DFT results

Mo₃TaSe₄Te₄ [No. 8], neutral tellurium antisite on the molybdenum site (site 3 of 3), 24-atom supercell, elemental reference states; rVV10; formation energy E_f 3.12 eV
Al₂Co₂Ti [No. 160], substitutional gallium on the cobalt site (next to 6 Al and 6 Co), site fraction 1/14; PBEsol+DMFT; largest paramagnetic-state d-shell local moment at long times 0.379 μB; maximum equal-time d-shell moment 1.654 μB
Sn₃Au₂ [No. 194], neutral tin-site vacancy (4-fold site), 40-atom supercell, Sn-rich conditions; WC (remark: doubtful: it includes the strain energy of another functional's geometry); formation energy E_f 1.05 eV
HfYP₂(112̄0) slab [No. 166], 7.6 Å thick film; PET-MAD-S 1.6 (machine-learned potential); γ_surf 1.58 J m-2
In₅Ti₂ [No. 127]; DFT (LDA) (remark: doubtful: it includes the strain energy of another functional's geometry); enthalpy of formation -0.22 eV per atom
Al₂B₄SbPAs₄ [No. 8]; SCAN+rVV10; cell volume per atom 16.7 Å³ per atom
Pt₃MnSb₈ [No. 148], neutral hydrogen interstitial, 24 atoms per supercell; DFT-PBEsol (remark: not the ground state; doubtful: the result may have an error that comes from the set-up or the analysis); largest atomic spin magnetic moment 2.768 μB
YLaMg [No. 107], substitutional cadmium on the magnesium site, site fraction 1/9; MACE-MPA-0 (machine-learned potential); energy of substitution -0.47 eV
Hg₂ZnSe₃ [No. 1]; rev-vdW-DF2; effective mass of electrons 0.50 mₑ
ordered ZnSe₀.₅Te₀.₅ [No. 8]; MACE-MPA-0+D3(BJ) (machine-learned potential); enthalpy of formation -0.52 eV per atom
ZnPtSr₂(010) slab [No. 11], 8.8 Å thick film; DFT-r2SCAN; calculated band gap 0.00 eV
SnSrF₆(001) slab [No. 225], 13.1 Å thick film; PBEsol+D3(BJ); γ_surf 0.37 J m-2
Ca6Sn2O [Fm-3m], Pb substituting for Sn, 1 in 8; optPBE-vdW; energy of substitution 0.33 eV
alpha-SnO [P4/nmm], Sb substituting for Sn, 6.25% Sb; r²SCAN+D3(BJ); cell parameter a 3.789 Å; c 4.683 Å; mean dopant-site bond length (CN = 4) 2.103 Å; atomic volume change ΔΩ/Ω0 -2.355 %
RuCu2Al6 [P-3m1]; DFT-r2SCAN (remark: doubtful); density of states within about 0.2 eV of the Fermi energy 0.365 states/eV per atom
BiInCuCo(110) slab [No. 26], 9.7 Å thick film; DFT-PBEsol (remark: doubtful); density of states within about 0.2 eV of the Fermi energy 0.780 states/eV per atom
ordered Pb₄SnS₂.₅Te₂.₅ [No. 1]; DD-RSH-CAM; calculated maximum gap around the Fermi energy 0.643 eV; calculated electronic gap between occupied and empty levels 0.643 eV
ZrNH [F-43m], (110) surface, 3.5 Å film; DFT-PBEsol; electron affinity 2.51 eV
RhTa, (001) slab, thickness ≈ 11 Å, indexed as {0001} in the underlying hexagonal cell, Ir substituted for the outermost Rh; DFT-HSE06; calculated band gap 0.00 eV
CrInCs₂I₃Cl₃ [No. 42]; HISS; net spin moment 0.30 Bohr magnetons per atom
Pb₃Yb, (111) slab, thickness t ≈ 8 Å; HISS; density of states within about 0.2 eV of the Fermi energy 0.563 states/eV per atom
HgAg₂SiSeTe₃(010) slab [No. 8], 4.4 Å thick film; DFT-HSE06; electron affinity 3.35 eV
FeC₆Sn₂N₆ [No. 147], two-dimensional crystal, 1 layer thick; r²SCAN+D3(BJ); cleaving energy 0.34 J m-2
Th₃As₄ [No. 220], substitutional germanium on the arsenic site, site fraction 1/16; LAK; calculated maximum gap around the Fermi energy 0.402 eV; calculated electronic gap between occupied and empty levels 0.000 eV [experimental value: undoped Th3As4 (I-43d): band gap = 0.39 eV (experimental value quoted from Schoenes et al.)]